DFT results

N₃TaW₂ (space group C2/m), at 7.5 GPa by PBE → cell volume per atom 10.3 Å³/atom
MoO₆W (space group P4mm) by PBE → cell volume per atom 14.4 Å³/atom
CGeSn₂ (space group Cm) by PET-OMat-S (machine-learned potential) → cell volume per atom 22.5 Å³/atom
rock-salt potassium iodide, at 8 GPa by PET-MAD-S 1.6 (machine-learned potential) → cell volume per atom 32.5 Å³/atom [observed: KI (Fm-3m) at ambient pressure: volume 43.78 Å³/atom (diffraction)]
Ge₂N₈Si₂SnZr (space group Pm) by PET-OMAD-S (machine-learned potential) → cell volume per atom 13.1 Å³/atom
Co2PtPd2Ni3 (space group Pmm2) by EAM (force field) → cell volume per atom 12.4 Å³/atom
tetragonal CaTiO3 (space group I4/mcm), +1.5% uniaxial strain along [100] by PBE → cell volume per atom 11.5 Å³/atom [observed: unstrained CaTiO3 (I4/mcm): volume 11.76 Å³/atom (298 K, diffraction)]
LiCrNBr (space group P-6m2), at 4 GPa by PBE+D3(BJ) → cell volume per atom 11.5 Å³/atom
CdHgTe₃Zn (space group P3m1) by PBEsol → cell volume per atom 32.2 Å³/atom
O₄PTa (space group Cmcm) by r2SCAN+D3(BJ)-ATM → cell volume per atom 10.9 Å³/atom
cubic perovskite BaNbO3 (space group Pm-3m) by PBEsol → cell volume per atom 13.6 Å³/atom [observed: volume 13.18 Å³/atom (diffraction)]
As₃GaIn₂ (space group I4̄m2) by PBEsol → cell volume per atom 26.3 Å³/atom
cadmium dichloride (space group R3̄m) by PBE+D3(BJ) → cell volume per atom 25.0 Å³/atom [observed: volume 24.94 Å³/atom (diffraction)]
zinc germanium dinitride (space group R3m), +1.6% biaxial strain in the (0001) plane by PET-MAD-S 1.6 (machine-learned potential) → cell volume per atom 11.8 Å³/atom [observed: unstrained ZnGeN2 (Pna21): volume 11.40 Å³/atom (diffraction)]
Ba₄O₁₅PbSn₅ (space group P4/mmm), +2% biaxial strain in the (001) plane by PBE → cell volume per atom 15.0 Å³/atom
Bi₂Pb₄S₅Te₂ (space group R3̄m) by rev-vdW-DF2 → cell volume per atom 28.5 Å³/atom
Ge₂N₂O (space group Cmc2₁), -1% biaxial strain in the (100) plane by PET-MAD-S 1.6 (machine-learned potential) → cell volume per atom 13.5 Å³/atom [observed: unstrained Ge2N2O (Cmc21): volume 13.68 Å³/atom (diffraction)]
O₆RuSr₂Zr (space group P4/mmm), -0.5% uniaxial strain along [001] by PBEsol → cell volume per atom 12.9 Å³/atom
Ba2TiZrO6 (space group P4/mmm) by PBE → cell volume per atom 14.2 Å³/atom
CdGeO₆Ti₂ (space group R3) by PBE → cell volume per atom 12.6 Å³/atom
lanthanum scandium oxide (space group C2/m) by PBE → cell volume per atom 14.4 Å³/atom [observed: LaScO3 (Pnma): volume 13.31 Å³/atom (diffraction)]
Mo₂PtTe₈Ti (space group Pmm2) by rVV10 → cell volume per atom 27.0 Å³/atom
gold by PBE → cell volume per atom 18.2 Å³/atom [observed: volume 16.88 Å³/atom (293 K, diffraction)]
vanadium metal (space group Im3̄m) by MACE-MPA-0 (machine-learned potential) → cell volume per atom 13.2 Å³/atom [observed: volume 13.72 Å³/atom (diffraction)]